formula	symmetry	case	functional	average volume per atom [Å³ per atom]	experiment
cubic V2MoRe	F-43m	-	MACE-MPA-0 (machine-learned potential)	15	-
Hg7Sn	Fm-3m	-	MACE-MPA-0 (machine-learned potential)	27	-
m-HfO2	-	-	r2SCAN+rVV10	11	volume 11.53 Å³/atom (diffraction)
tetragonal Ba2CuAuO4	P4/mmm	-	PBEsol	16	-
rhombohedral Sr2Cu3Ge	R-3m	-	optB88-vdW	20	-
MgCdSi2Sb2P2	C2	-	PET-OMat-S (machine-learned potential)	26	-
hexagonal TiAs	P63/mmc	+1.5% uniaxial deformation along [11-20]	PBEsol	17	-
monoclinic Al4TeSe2S	Pm	-	PET-MAD-S 1.6+D3(BJ) (machine-learned potential)	26	-
cubic RuCu7	Fm-3m	-	PBEsol	12	-
trigonal Mo2Al	P-3m1	-	vdW-DF2	16	-
tetragonal TiRuCu2	P4/mmm	-	OFR2	13	-
monoclinic Hf3N4	C2/m	-	LDA	13	Hf3N4 (I-43d): volume 10.75 Å³/atom (diffraction)
AsS2	C2/m	-	LDA	19	-
Sc4PtIr3	I4/mmm	-	PBEsol	16	-
rhombohedral Mg2NiCu3	R-3m	-	SevenNet-0 (machine-learned potential)	14	-
Sc3GaAlN5	R3m	+3% uniaxial strain along [0001]	PET-OMat-S (machine-learned potential)	13	-
MgRuIrSn	F-43m	-	PET-OMat-S (machine-learned potential)	16	-
Al4AsBi3	Pmm2	-	SevenNet-l3i5 (machine-learned potential)	31	-
monoclinic SiWO5	C2/c	-	PBEsol	13	-
tetragonal PbSe2	I4/mcm	-	HSE06	27	-
zinc-blende ZnO	-	-	vdW-DF-cx	12	ZnO (P63mc): volume 11.90 Å³/atom (293 K, diffraction)
tetragonal Si5C3Ge2	I-4m2	-	r2SCAN-L	14	-
omega-Ti	-	+0.75% uniaxial deformation along [0001]	GFN1-xTB (tight binding)	18	unstrained Ti (P63/mmc): volume 17.66 Å³/atom (diffraction)
orthorhombic Ba2Mg3CdGe4	C222	-	PBEsol	24	-
Mg2In3GaO8	R-3m	-	r2SCAN	12	-
tetragonal Al4PAs2Sb	I-4	-	LDA	23	-
orthorhombic In4N2PAs	Pmm2	-	LDA	20	-
ScCu4ZnAl2	P4/mmm	-	SG4	14	-
trigonal HfSn3SSe7	P3m1	(0001)-plane biaxial strain: -2.4%	LDA	23	-
β1-Cu3Al	Fm-3m	-1.5% uniaxial strain along [111]	BLYP	13	-
CsNbO3	P4mm	-	AM05	18	CsNbO3 (P21/c): volume 18.67 Å³/atom (diffraction)
tetragonal Li2ScAlO4	I-42m	-	LDA	11	-